Sc4Pt2PdNi (space group R-3m); r²SCAN; computed band gap: 0.00 eV
C6H12N3OP (space group R3m), pressure: 2 GPa; HSE12s; computed band gap: 5.63 eV
CaTaNbFe3 (space group I4/mmm), using the CaTaNbRu3 cell parameters; PBEsol+DMFT; computed band gap: 0.00 eV
SnPSe (space group Pnna); LDA; computed band gap: 1.09 eV
CoRu2Pd (space group P4/mmm); PBEsol; computed band gap: 0.00 eV
tetragonal YNbO4 (space group I41/a), -1% biaxial strain in the (001) plane; HSE06; computed band gap: 5.48 eV [expt.: unstrained YNbO4 (C2/c): band gap 4.4 eV (transmittance)]
Ni2AgSn (space group Ama2), pressure: 8 GPa; r2SCAN+rVV10; computed band gap: 0.00 eV
HfAl2F8 (space group C2/m); evGW0@r2SCAN; computed band gap: 6.73 eV
TiWCo5CuAl4 (space group Pmmm); PBEsol; computed band gap: 0.00 eV
carbonyl sulfide (space group R3m), biaxial ε∥ = +1%, (10-10) plane; HSE06+D3; computed band gap: 6.20 eV
ScHI2 (space group R3m), shear strain of +3% between the [1-100] and [0001] directions; HSE06+D3; computed band gap: 2.91 eV
chalcopyrite cadmium germanium phosphide; HSE06; computed band gap: 1.72 eV [expt.: band gap 1.8 eV]
Pb2Zn2SeTe3 (space group P-4m2); GW (G₀W₀@r2SCAN); computed band gap: 0.54 eV
CoRu2Sb (space group Fm-3m); PBEsol; computed band gap: 0.00 eV
ZnLuAlSe4 (space group I-4), at 1 GPa; HSEsol; computed band gap: 2.75 eV
NaCuCdS2 (space group P3m1), at 3 GPa; DSH; computed band gap: 2.09 eV
C6H16CoN10O8 (space group P-1), +3.6% biaxial strain in the (001) plane, other dimensions held; rVV10; computed band gap: 0.95 eV
TaTiS2Se2, sheet; HSE06; computed band gap: 0.00 eV
Li2Se2BiPS2 (space group Pm); WC; computed band gap: 0.00 eV
cubic perovskite BaMoO3 (space group Pm-3m); HISS; computed band gap: 0.00 eV
TlGaSSe (space group P6_3mc); HSE06+D3; computed band gap: 0.98 eV
VSb2S6 (space group R3); SOGGA11; computed band gap: 0.00 eV
arsenic trichloride (space group R-3), pressure: 2 GPa; HSE06+D3; computed band gap: 4.64 eV
TmAuGe (space group P6_3mc); HSE06; computed band gap: 0.00 eV